Benchmark for NaClO2·3H2O (P-1)

Volume: measured: 10.80 Å³/atom (diffraction) | calculated: r2SCAN+rVV10 9.95 Å³/atom